| crystal | symmetry | case | method | volume [Å³/atom] | experiment |
|---|---|---|---|---|---|
| BiTe | P-3m1 | -1.6% biaxial strain in the (0001) plane | PET-MAD-S 1.6+D3(BJ) (machine-learned potential) | 34 | unstrained BiTe (P-3m1): volume = 33.94 Å³/atom (diffraction) |